Task: estimate the r2SCAN+DMFT at 600 K with a fixed double counting, paramagnetic result for Fe$_7$Ni$_3$ (space group C2/m, No. 12) (double counting: fixed, kelvin: 600).
Answer: paramagnet's gap by DMFT 0.0 eV

Task: estimate the PBEsol+DMFT at 600 K, paramagnetic result for Fe3CrV4O16 (space group C2) (double counting: following, kelvin: 600).
Answer: paramagnet's gap by DMFT 2.0 eV, paramagnet's largest lasting local moment along one axis by DMFT 4.66 μB and largest instantaneous local moment along one axis by DMFT 4.69 μB

Task: estimate the r2SCAN+DMFT at 600 K with a fixed double counting, paramagnetic result for HfMn$_6$Ge$_6$ (space group P6/mmm, No. 191) (double counting: fixed, kelvin: 600).
Answer: paramagnet's gap by DMFT 0.0 eV

Q: What does r2SCAN+DMFT at 600 K with a fixed double counting, paramagnetic give for MnFe$_6$Co$_5$ (space group Cmmm, No. 65) (double counting: fixed, kelvin: 600)?
A: The paramagnet's gap by DMFT is 0.0 eV, the paramagnet's largest lasting local moment along one axis by DMFT is 2.26 μB and the largest instantaneous local moment along one axis by DMFT is 2.70 μB.

Q: What does r2SCAN+DMFT at 600 K with a fixed double counting, paramagnetic give for L10 NiPt (space group P4/mmm) (double counting: fixed, kelvin: 600)?
A: The paramagnet's gap by DMFT is 0.0 eV and the paramagnet's largest lasting local moment along one axis by DMFT is 0.28 μB.
Measurements on Pt0.5Ni0.5 (alloy, disordered fcc, Fm-3m) find a band gap of 0 eV (a metal, no gap).

Task: estimate the r2SCAN+DMFT at 600 K, paramagnetic result for Cu$_6$InO$_8$ (space group Fm-3m, No. 225) (double counting: following, kelvin: 600).
Answer: paramagnet's gap by DMFT 0.0 eV

Task: estimate the r2SCAN+DMFT at 600 K with a fixed double counting, paramagnetic result for Fe$_2$Pt (space group I4$_1$/amd, No. 141) (double counting: fixed, kelvin: 600).
Answer: paramagnet's gap by DMFT 0.0 eV and largest instantaneous local moment along one axis by DMFT 2.61 μB

Task: estimate the r2SCAN+DMFT at 600 K, paramagnetic result for BaMnO$_4$ (space group Pnma, No. 62) (double counting: following, kelvin: 600).
Answer: paramagnet's gap by DMFT 0.0 eV, paramagnet's largest lasting local moment along one axis by DMFT 0.87 μB and largest instantaneous local moment along one axis by DMFT 1.88 μB

Q: What does r2SCAN+DMFT at 600 K with a fixed double counting, paramagnetic give for Co$_8$Ga (space group I4/mmm, No. 139) (double counting: fixed, kelvin: 600)?
A: The paramagnet's gap by DMFT is 0.0 eV, the paramagnet's largest lasting local moment along one axis by DMFT is 0.61 μB and the largest instantaneous local moment along one axis by DMFT is 1.54 μB.

Task: estimate the r2SCAN+DMFT at 600 K with a fixed double counting, paramagnetic result for ScCoGe2 (space group Pbam) (double counting: fixed, kelvin: 600).
Answer: paramagnet's gap by DMFT 0.0 eV, mass enhancement by DMFT 1.28, electronic heat capacity coefficient γ by DMFT, per formula unit 6.0 mJ/(mol K²), paramagnet's largest lasting local moment along one axis by DMFT 0.21 μB and largest instantaneous local moment along one axis by DMFT 1.40 μB

Q: What does r2SCAN+DMFT at 600 K with a fixed double counting, paramagnetic give for MnFeGa (space group P63/mmc) (double counting: fixed, kelvin: 600)?
A: The paramagnet's gap by DMFT is 0.0 eV, the paramagnet's largest lasting local moment along one axis by DMFT is 3.14 μB and the largest instantaneous local moment along one axis by DMFT is 3.40 μB.

Task: estimate the r2SCAN+DMFT at 600 K with J = 1 eV and a fixed double counting, paramagnetic result for FeCoSi (space group Pnma, No. 62) (j: 1.0, double counting: fixed, kelvin: 600).
Answer: paramagnet's gap by DMFT 0.0 eV and largest instantaneous local moment along one axis by DMFT 2.04 μB

Q: What does r2SCAN+DMFT at 600 K, paramagnetic give for MgIrO$_4$ (space group P2$_1$/c, No. 14) (double counting: following, kelvin: 600)?
A: The paramagnet's gap by DMFT is 0.0 eV and the paramagnet's largest lasting local moment along one axis by DMFT is 0.53 μB.

Task: estimate the r2SCAN+DMFT at 600 K with a fixed double counting, paramagnetic result for Fe5Co (space group Cmmm) (double counting: fixed, kelvin: 600).
Answer: paramagnet's gap by DMFT 0.0 eV, paramagnet's largest lasting local moment along one axis by DMFT 2.07 μB and largest instantaneous local moment along one axis by DMFT 2.48 μB

Task: estimate the r2SCAN+DMFT at 600 K, paramagnetic result for BiIrO$_4$ (space group P2$_1$/c, No. 14) (double counting: following, kelvin: 600).
Answer: paramagnet's gap by DMFT 0.0 eV and mass enhancement by DMFT 1.35

Q: What does r2SCAN+DMFT at 600 K with a fixed double counting, paramagnetic give for D019 Fe3Sn (space group P63/mmc) (double counting: fixed, kelvin: 600)?
A: The paramagnet's gap by DMFT is 0.0 eV, the paramagnet's largest lasting local moment along one axis by DMFT is 1.80 μB and the largest instantaneous local moment along one axis by DMFT is 2.35 μB.

Q: What does r2SCAN+DMFT at 600 K with a fixed double counting, paramagnetic give for Mn$_3$N (space group P6$_3$22, No. 182) (double counting: fixed, kelvin: 600)?
A: The paramagnet's gap by DMFT is 0.0 eV, the paramagnet's largest lasting local moment along one axis by DMFT is 2.91 μB and the largest instantaneous local moment along one axis by DMFT is 3.28 μB.

Q: What does r2SCAN+DMFT at 600 K with a fixed double counting, paramagnetic give for NbFe$_6$Ge$_6$ (space group P6/mmm, No. 191) (double counting: fixed, kelvin: 600)?
A: The paramagnet's gap by DMFT is 0.0 eV and the paramagnet's largest lasting local moment along one axis by DMFT is 1.15 μB.

Task: estimate the r2SCAN+DMFT at 600 K with a fixed double counting, paramagnetic result for Fe$_2$Pd (space group Fd-3m, No. 227) (double counting: fixed, kelvin: 600).
Answer: paramagnet's gap by DMFT 0.0 eV, paramagnet's largest lasting local moment along one axis by DMFT 2.07 μB and largest instantaneous local moment along one axis by DMFT 2.50 μB

Task: estimate the r2SCAN+DMFT at 600 K, paramagnetic result for layered perovskite Sr$_2$MoO$_4$ (space group I4/mmm, No. 139) (double counting: following, kelvin: 600).
Answer: paramagnet's gap by DMFT 0.0 eV
Experimentally, Sr2MoO4 (I4/mmm) has a band gap of 0 eV (a metal, no gap).

Task: estimate the r2SCAN+DMFT at 600 K with a fixed double counting, paramagnetic result for Mn$_7$Os$_3$ (space group P2$_1$, No. 4) (double counting: fixed, kelvin: 600).
Answer: paramagnet's gap by DMFT 0.0 eV, paramagnet's largest lasting local moment along one axis by DMFT 3.28 μB and largest instantaneous local moment along one axis by DMFT 3.53 μB

Task: estimate the r2SCAN+DMFT at 600 K with a fixed double counting, paramagnetic result for CaNi$_5$ (space group P6/mmm, No. 191) (double counting: fixed, kelvin: 600).
Answer: paramagnet's gap by DMFT 0.0 eV

Task: estimate the r2SCAN+DMFT at 600 K with a fixed double counting, paramagnetic result for cubic perovskite SrFeO$_3$ (double counting: fixed, kelvin: 600).
Answer: paramagnet's gap by DMFT 0.0 eV, paramagnet's largest lasting local moment along one axis by DMFT 2.20 μB and largest instantaneous local moment along one axis by DMFT 2.58 μB
Experimentally, SrFeO3 (Pm-3m) has a band gap of 0.0 eV (film, ellipsometry).

Task: estimate the r2SCAN+DMFT at 600 K with a fixed double counting, paramagnetic result for FeNiPt$_2$ (space group P4/mmm, No. 123) (double counting: fixed, kelvin: 600).
Answer: paramagnet's gap by DMFT 0.0 eV, paramagnet's largest lasting local moment along one axis by DMFT 2.73 μB and largest instantaneous local moment along one axis by DMFT 2.92 μB

Q: What does r2SCAN+DMFT at 600 K with a fixed double counting, paramagnetic give for Fe3NiN (space group Pm-3m) (double counting: fixed, kelvin: 600)?
A: The paramagnet's gap by DMFT is 0.0 eV.

Q: What does r2SCAN+DMFT at 600 K with a fixed double counting, paramagnetic give for Co$_3$B (space group Pnma, No. 62) (double counting: fixed, kelvin: 600)?
A: The paramagnet's gap by DMFT is 0.0 eV.
In experiments on Co3B (Pnma), the band gap is 0 eV (a metal, no gap).

Task: estimate the r2SCAN+DMFT at 600 K, paramagnetic result for orthorhombic ErVO$_3$ (double counting: following, kelvin: 600) (remark: 4f levels left out; 4f moments left out).
Answer: paramagnet's gap by DMFT 1.4 eV, paramagnet's largest lasting local moment along one axis by DMFT 1.90 μB and largest instantaneous local moment along one axis by DMFT 2.11 μB

Q: What does r2SCAN+DMFT at 600 K with a fixed double counting, paramagnetic give for Mn3Co4Ge (space group I4/mmm) (double counting: fixed, kelvin: 600)?
A: The paramagnet's gap by DMFT is 0.0 eV, the paramagnet's largest lasting local moment along one axis by DMFT is 3.31 μB and the largest instantaneous local moment along one axis by DMFT is 3.52 μB.

Q: What does r2SCAN+DMFT at 600 K with a fixed double counting, paramagnetic give for Mn10Sn3Ge3 (space group P-62m) (double counting: fixed, kelvin: 600)?
A: The paramagnet's gap by DMFT is 0.0 eV, the paramagnet's largest lasting local moment along one axis by DMFT is 3.46 μB and the largest instantaneous local moment along one axis by DMFT is 3.63 μB.

Task: estimate the r2SCAN+DMFT at 600 K, paramagnetic result for Ti3O5 (space group Cmcm) (double counting: following, kelvin: 600).
Answer: paramagnet's gap by DMFT 0.0 eV
In experiments on Ti3O5 (C2/m), the band gap is 0.3 eV (single crystal, 295 K, onset of optical conductivity from polarized reflectivity).

Task: estimate the r2SCAN+DMFT at 600 K with a fixed double counting, paramagnetic result for Th$_6$MnTl$_2$ (space group P-62m, No. 189) (double counting: fixed, kelvin: 600).
Answer: paramagnet's gap by DMFT 0.0 eV, mass enhancement by DMFT 1.18, electronic heat capacity coefficient γ by DMFT, per formula unit 27.2 mJ/(mol K²), paramagnet's largest lasting local moment along one axis by DMFT 0.65 μB and largest instantaneous local moment along one axis by DMFT 2.11 μB

Task: estimate the r2SCAN+DMFT at 600 K with a fixed double counting, paramagnetic result for C14 TaFe$_2$ (double counting: fixed, kelvin: 600).
Answer: paramagnet's gap by DMFT 0.0 eV
In experiments on TaFe2 (P63/mmc), the band gap is 0 eV (metallic, no gap).